1. orthorhombic InGa5Sb3As3 (space group No. 25): PBEsol (remark: without LO-TO splitting) top zone-centre optical mode 252 cm⁻¹
2. α-PbO2-type SnO2, -4.5% biaxial strain in the (100) plane: WC calculated smallest valence-to-conduction band gap at the same k-point 1.408 eV [experiment: SnO2 (Pbcn): band gap = 3.74 eV (film, optical transmission)]
3. cubic AuSnSb (space group No. 216): r2SCAN volume per atom 26.1 Å^3/atom
4. rhombohedral Cu2AlInO4 (space group No. 166): r²SCAN+D3(BJ)-ATM static dielectric constant κ 9.1
5. rhombohedral Co2BO3F (space group No. 167): B3LYP (remark: not the ground state) net magnetization 0.86 Bohr magnetons per atom
6. orthorhombic MnFe14Si (space group No. 65), +0.75% uniaxial strain along [100]: SOGGA net magnetization 1.84 Bohr magnetons per atom
7. cubic HfTa (space group No. 221), -1.5% biaxial strain in the (001) plane: HSEsol electronic density of states near the Fermi level (within about 0.2 eV) 1.556 states/eV per atom, average Fermi velocity 4.834 10⁵ m/s, average of the two in-plane principal stresses (tension taken as positive) -0.001 GPa
8. tetragonal SrNi2P2 (space group No. 139): WC (remark: doubtful: it includes the strain energy of another functional's geometry) formation enthalpy -0.84 eV/atom
9. tetragonal MgCdS2 (space group No. 123), on the lattice of MgCdSe2: HSE06 bulk modulus 42 GPa
10. monoclinic Au8InSn2 (space group No. 12), -2.25% biaxial strain in the (001) plane: LDA electronic density of states near the Fermi level (within about 0.4 eV) 0.335 states/eV per atom
11. orthorhombic Cu3Ta13 (space group No. 38), on the lattice of Cu3Mo13: TM electronic density of states near the Fermi level (within about 0.4 eV) 0.779 states/eV per atom
12. triclinic C12H10Br2ZnN2O4 (space group No. 2): r²SCAN+D3(BJ) electron effective mass 2.50 m₀
13. YbCoIn5 (space group P4/mmm): MACE-MPA-0 (machine-learned potential) volume per atom 23.0 Å^3/atom [experiment: volume = 22.07 Å³/atom (diffraction)]
14. fluorite-type FeSi2: AM05+SOC electronic density of states near the Fermi level (within about 0.2 eV) 0.861 states/eV per atom
15. 36H-SiC (space group No. 156), +1% biaxial strain in the (0001) plane: HISS calculated bandgap energy 3.19 eV [experiment: unstrained SiC (4H, P63mc): band gap = 3.2 eV (scanning tunnelling spectroscopy)]
16. monoclinic Cu2Ni3Sn2 (space group No. 8), +3% shear strain between [100] and [010]: r2SCAN avg. NN distance r_NN 2.453 Å, shortest center-to-vertex distance in the Ni coordination polyhedron 2.403 Å, distance from nickel to the furthest atom in its first coordination sphere 2.674 Å
17. monoclinic Ag2HfSe3 (space group No. 12): PBEsol volume per atom 22.6 Å^3/atom
18. triclinic C24H18N6 (space group No. 2), +1.2% biaxial strain in the (010) plane: PET-OMat-S+D3(BJ) (machine-learned potential) E_strain 0.407 meV/atom, average of the two in-plane principal stresses (tension taken as positive) 0.169 GPa
19. monoclinic Si4H8N2S2 (space group No. 15), -2% biaxial strain in the (100) plane: r²SCAN+rVV10 electron effective mass 1.46 m₀
20. monoclinic CaFeOTe (space group No. 11), +2% biaxial strain in the (001) plane: PBEsol volume per atom 20.0 Å^3/atom
21. tetragonal TiCr5Ga2 (space group No. 115): MS-PBEl (remark: doubtful: it includes the strain energy of another functional's geometry) formation enthalpy 0.03 eV/atom
22. trigonal Mn6C (space group No. 162): MS-PBEl calculated bandgap energy 0.00 eV
23. trigonal VPt4Si5 (space group No. 156), +1.6% biaxial strain in the (0001) plane: r2SCAN volume per atom 16.5 Å^3/atom
24. monoclinic BaSrLaNbO6 (space group No. 8): HSE06 strong-absorption onset (α = 10 μm⁻¹) 5.509 eV, R(589 nm) 11.53 %, refractive index at a wavelength of 589 nm 2.028, extinction coefficient k at 589 nm 0.000, refractive index at a wavelength of 193 nm 2.554, extinction coefficient k at 193 nm 1.191
25. monoclinic CoRu5Sn6 (space group No. 12), -2.4% biaxial strain in the (001) plane: r2SCAN electronic density of states near the Fermi level (within about 0.4 eV) 0.647 states/eV per atom, spin polarisation near the Fermi level -33.49 %, highest spin magnetic moment among all atomic sites 1.837 μB
26. tetragonal MgZrIrCo (space group No. 131): PBEsol (remark: doubtful) relative energy E_rel (reference: F-43m ordering) 21.05 meV/atom
27. hexagonal ZrIrSb (space group No. 189): PET-MAD-S 1.6 (machine-learned potential) bulk modulus 165 GPa
28. PtV2SnS8 (space group P2/m): rVV10 (remark: without LO-TO splitting) top zone-centre optical mode 331 cm⁻¹
29. orthorhombic LuAlC (space group No. 63), on the lattice of YAlC: r²SCAN+SOC electronic density of states near the Fermi level (within about 0.2 eV) 0.113 states/eV per atom
30. monoclinic BaTi2AlO6 (space group No. 8), +1% uniaxial strain along [001]: PBEsol volume per atom 11.1 Å^3/atom
31. orthorhombic Y2Pt (space group No. 62), +2% biaxial strain in the (100) plane, other dimensions held: r2SCAN avg. NN distance r_NN 2.834 Å, shortest center-to-vertex distance in the Y coordination polyhedron 2.818 Å, distance from yttrium to the furthest atom in its first coordination sphere 3.076 Å
32. Y6ScGaN8 (space group P2/m), +3% biaxial strain in the (001) plane: PBEsol (remark: doubtful: the gap is so narrow that the bands may be inverted) electron effective mass 0.20 m₀